Computed values

| compound | symmetry | case | functional | result | observed |
|---|---|---|---|---|---|
| ZnCd2MgS4 | P3m1 | uniaxial strain ε = +1% along [1-100] | r²SCAN | theoretical smallest direct gap 1.992 eV | - |
| ZnMgY4S8 | F-43m | uniaxial strain ε = +0.75% along [111] | r²SCAN | total energy per atom referenced to zero strain 0.371 meV atom⁻¹; uniaxial normal stress (compression negative) 0.665 GPa | - |
| wurtzite gallium antimonide | P6_3mc | Cmc2₁ starting structure | RPBE | formation energy from the elements -0.2 eV per atom | GaSb (F-43m): formation enthalpy -41.9 kJ/mol |
| BN (boron nitride) | P6_3/mmc | initialized in the NiAs-type phase | HSE06@PBE | theoretical smallest direct gap 6.516 eV | BN (hexagonal (layered), P63/mmc): smallest direct gap 6.42 eV (film, 300 K, photocurrent excitation spectroscopy) |